Calculated properties

Mg1 Te1 in F-43m, temperature: 300 | Boltzmann equation in PET-MAD, on a structure that the potential relaxed and DFT didn't | coherence (tunnelling) conductivity normalised to total κL at 300 K (BTE, MLIP force constants) 1.00 % | τ_4ph⁻¹/τ_tot⁻¹ for heat-carrying phonons at T = 300 K (machine-learned potential, Boltzmann equation) 20.0 % | thermal-conductivity-weighted median phonon mean free path at 300 K from the BTE with a machine-learning interatomic potential 166.9 nm | phonon thermal conductivity along a at 300 K from the BTE with MLIP force constants 16.90 W/mK | κ_lat along the b axis at 300 K from the phonon Boltzmann equation with a machine-learned potential 16.90 W/mK | κL along c at 300 K (MLIP-BTE) 16.90 W/mK
Li1 Se2 Sm1 in R-3m | r2SCAN (remark: 4f moments left out) | magnetization M 0.00 μB/atom
ZrTe3 in P21/m | the Boltzmann equation for a metal (r²SCAN, scaled by Ziman's formula, with PBEsol's spin-orbit correction) | r2SCAN Ziman electron-phonon resistivity at 77 K, SOC-corrected where applicable 25.41 μΩ cm
Mo1 Pd7 in I4/mmm | revTPSS | ρ_calc 11.97 g/cc | DOS at the Fermi level 0.93 per eV per atom
Al7 Ge1 Sr2 in P4mm | r2SCAN | average volume per atom 22.0 Å^3/atom
Al1 Mg1 Sr1 in Imma | r2SCAN | average volume per atom 27.0 Å^3/atom
B2 ScMg | r2SCAN | formation energy per atom -0.04 eV/atom
Nb2AlC MAX phase in P63/mmc | r2SCAN | unscreened plasma frequency ωp from the r²SCAN functional 4.76 eV | r2SCAN resistivity of a square wire of width 8 nm at 300 K 20.6 μΩ cm | electrical resistivity due to phonon scattering at 77 K, calculated with Ziman's formula and the r2SCAN functional 1.56 μΩ cm | Drude mean free time of electrons at 300 K from the r2SCAN functional 13.3 fs | temperature coefficient of the phonon-limited resistivity at 300 K in r2SCAN 0.425 % per K | resistivity ratio of the least conductive to the most conductive direction at the r2SCAN level 5.05
Re3 Sc2 V1 in R-3m | r2SCAN | formation energy per atom -0.35 eV/atom
B2 Ga1 O6 Sc1 in R-3 | r2SCAN | G 100 GPa | tensile modulus 257 GPa
MnPtAl in P63/mmc, (11-20) surface | r2SCAN | electron work function 4.74 eV
Cd1 P4 in P2_1/c | evGW0 | calculated bandgap 1.10 eV; vs expt.: band gap = 1.0 eV (monoclinic)
pyrochlore Nd2Sn2O7 | r2SCAN (remark: without LO-TO splitting) | highest optical phonon frequency at Γ 708 1/cm; vs expt.: highest zone-centre phonon = 720 cm⁻¹ (Raman)
antiperovskite Sr3GeO in Pnma | an independent-particle absorption spectrum (r²SCAN, shifted to HSE06's gap) | calculated absorption onset offset E_onset − Eg 0.05 eV | optical birefringence at 589 nm 0.075 | n(589 nm) 3.52
CaFe2O4-type NaTi2O4 | r2SCAN | G 88 GPa | tensile modulus 222 GPa
S1 Sc6 Te2 in P2_1/c | PBEsol | minimum eigenvalue of the electron-phonon resistivity tensor ρe-ph at 300 K 160.89 μΩ cm | maximum-to-minimum directional resistivity ratio 1.29 | electron-phonon resistivity at 77 K in the Ziman approximation 31.00 μΩ cm | phonon-limited TCR at 300 K 0.358 % per K | electron mean free time in the Drude model at 300 K 11.8 fs | plasma frequency (PBEsol) 1.53 eV
In1 O1 Sc2 in P6_3/mmc | r2SCAN | G 75 GPa | tensile modulus 183 GPa
Ag2MgGeS4 in Pc, temperature: 600, bands: hse06, carriers: electrons, doping: 19 | perturbation theory (r²SCAN) | high-frequency dielectric constant used as input to AMSET 5.6
ordered Hf0.5Zr0.5O2 in P-4m2 | Boltzmann equation in r²SCAN | relative coherence contribution to the lattice thermal conductivity at 300 K (BTE, r2SCAN) 16.00 % | anisotropy factor κ_lat(max)/κ_lat(min) at T = 300 K from the BTE with the r2SCAN meta-GGA 1.31 | r2SCAN phonon thermal conductivity κph in the direction of poorest heat conduction at 300 K 2.99 W/mK | average phonon linewidth-to-frequency ratio at 300 K from the Boltzmann transport equation with r2SCAN 7.00 % | mean κ_lat at T = 300 K obtained by solving the phonon Boltzmann equation with r2SCAN force constants 3.61 W/mK
GdAuTe2 in P-421m | r2SCAN (remark: the magnetic order is undecided) | magnetization M 0.00 μB/atom
ZrW7 in Im-3m | r2SCAN | formation energy per atom 0.05 eV/atom
Y4N3 in R-3m | r2SCAN | ρ_calc 5.43 g/cc | energy above the lowest-energy combination of other phases 20 meV atom⁻¹ | cohesion energy 6.07 eV/atom | DOS at the Fermi level 0.23 per eV per atom
ThGe2 in Cmcm, (021) surface | r2SCAN | E_surf 0.86 J m⁻²
As4 Ga4 Hg1 Se1 in Cm | r2SCAN | formation energy per atom -0.41 eV/atom
Ba1 Cu1 Sb1 in P6_3/mmc | r2SCAN | formation energy per atom -0.84 eV/atom
Li1 Mn1 O4 Ti1 in P4_322, (001) surface | r2SCAN | E_surf 0.76 J m⁻²
Fe2 Li4 O10 Si3 in C2/c | r²SCAN+U | average volume per atom 10.9 Å^3/atom
Na2 Nb1 O4 Rb1 in P2_1/m | r2SCAN | formation energy per atom -2.35 eV/atom
Al6Ge5 in R-3c | r²SCAN with the gap of HSE06, with independent particles | k_film(193 nm) 2.55 | film n at 193 nm 0.62
Ca4 O9 Ta2 in P-3c1 | a calculation of effective masses (r²SCAN on HSE06's structure, without spin-orbit coupling) (remark: or more) | effective hole mass mh* along the direction of largest mass 50 m_e
Ba3O2Cl in P-3m1, (10-11) surface | r2SCAN | E_surf 0.38 J m⁻²
Hg2 Te2 Y5 in Cmce | Meep, on r²SCAN+rVV10 | 193 nm extinction ratio as a wire-grid polarizer 20.4 dB | TM transmittance of the wire-grid polarizer at 193 nm 28 %